First-principles data

We ran SevenNet-0+D3(BJ) (machine-learned potential) on Nb<sub>2</sub>ScLaO<sub>8</sub> in I-4 (remark: without LO-TO splitting) and found that its highest zone-center phonon is 771 cm⁻¹.
When rhombohedral Se in R-3 (at 2 GPa) is calculated with HSE06+D3, the volume is 25.2 Å³ per atom. Measurements on Se (R-3) at ambient pressure find a volume of 27.51 Å³/atom (diffraction).
When Sr<sub>3</sub>GeN<sub>3</sub> in R-3 (at the lattice parameters of Ca<sub>3</sub>GeN<sub>3</sub>) is calculated with HLE17, the computed smallest direct gap is 1.539 eV.
We ran hybrid DFT (HSE06) on PbSn4S5 in C2/m (on the lattice of PbSn4Se5) and found that its computed smallest direct gap is 0.371 eV.